DFT-LDA predicts that Ba2Cd3Ge4Zn (C222) has a DOS near EF (about ±0.2 eV) of 0.216 states/eV per atom.
GGA-PBEsol gives Zr4NiSn (I422) a bulk modulus of 121 GPa.
As measured, CSi (F-43m) has a volume of 10.35 Å³/atom (diffraction). DFT-LDA gives 3C-CSi (F-43m) an atomic volume of 10.2 Å^3/atom.
GGA-PBEsol gives SiZn3 (Pmm2) (remark: without LO-TO splitting) a highest-frequency Γ mode without LO–TO splitting of 271 cm^-1.
In the lab, ZnAs2 (P21/c) shows a band gap of 0.9 eV (298 K). r²SCAN+rVV10 predicts that ZnAs2 (Pna21) has a computed bandgap energy of 1.22 eV.
r²SCAN+rVV10 predicts that HfPt2S4Se2 (P-3m1) has a ΔHf of -0.93 eV atom⁻¹.
r²SCAN predicts that AsMg4P2Rb (P4/mmm) has a lowest zone-center optical phonon frequency (negative if imaginary) of 35.52 cm^-1, an average lattice thermal conductivity at 300 K of 2.495 W/(m K), a 300 K lattice thermal conductivity (LTC) transverse to the c axis of 3.420 W/(m K), a phonon thermal conductivity along the c-axis at 300 K of 0.645 W/(m K) and a Tr(κL)/3 at 300 K with zero isotopic mass variance of 2.558 W/(m K).
HSE predicts that Al2SSe2 (Cc) (+2% biaxial strain in the (010) plane, other dimensions held) has a computed minimum direct band gap of 3.430 eV.
TM predicts that Ac2H4S (R-3m) has a ΔHf of -1.13 eV atom⁻¹.
As measured, CdGeP2 (I-42d) has a volume of 22.15 Å³/atom (diffraction). SCAN+rVV10 gives chalcopyrite CdGeP2 (I-42d) an atomic volume of 22.2 Å^3/atom.
PET-OMat-S (machine-learned potential) predicts that AsHfNi (P6_3/mmc) has a bulk modulus of 160 GPa.
MS2 predicts that O2Y (C2/m) (remark: doubtful: it includes the strain energy of another functional's geometry) has a ΔHf of -3.21 eV atom⁻¹.
HSE predicts that CoNi4Pd (Cmmm) (+0.75% biaxial strain in the (001) plane) (remark: doubtful: the cell isn't fully relaxed) has a net magnetization of 0.98 μB per atom.
vdW-DF3-opt2 gives PSbZn (I2_12_12_1) a DOS near EF (about ±0.2 eV) of 0.018 states/eV per atom.
GGA-PBEsol predicts that C3GeHf3Sn (Amm2) (remark: without LO-TO splitting) has a highest-frequency Γ mode without LO–TO splitting of 597 cm^-1.
r²SCAN gives SrAg2S2 (P-3m1) an elastic Debye temperature θD of 256.1 K.
GGA-PBEsol gives GeLi2S4Sn (I-42m) a ΔHf of -0.80 eV atom⁻¹.
r²SCAN gives ScCu4In (F-43m) (+0.8% uniaxial strain along [001]) a crystal density of 7.943 g cm⁻³, a ⟨dNN⟩ of 2.617 angstrom, a shortest bond length from In to its first coordination sphere of 2.903 angstrom, a maximum first-shell bond length around indium of 3.040 angstrom and a strain averaged over the two transverse directions of -0.240 %.
HSE06+D3(BJ) gives SeTeTi (P-3m1) a DOS near EF (about ±0.2 eV) of 0.288 states/eV per atom.
GGA-PBEsol predicts that orthorhombic BaSi2 (-1% uniaxial strain along [010]) has a strain-induced change in total energy of 0.483 meV atom⁻¹ and a longitudinal stress in uniaxial tension (+) or compression (−) of -0.558 GPa.
GGA-PBEsol predicts that Al3P4Zn5 (Cm) has a mean nearest-neighbour (NN) distance of aluminum for a coordination number of 6 of 2.703 angstrom and a mean nearest-neighbour (NN) distance of zinc for a coordination number of 6 of 2.626 angstrom.
In experiments on CdO (Fm-3m), the volume is 12.94 Å³/atom (diffraction). vdW-DF3-opt2 predicts that wurtzite CdO (P6_3mc) (started as wurtzite) has an atomic volume of 16.6 Å^3/atom.
vdW-DF2 predicts that Ba4MgTe5 (I4/mmm) has a ΔHf of -1.63 eV atom⁻¹.
DFT-LDA gives Na2Sb2Th (P-3m1) a computed minimum direct band gap of 1.085 eV.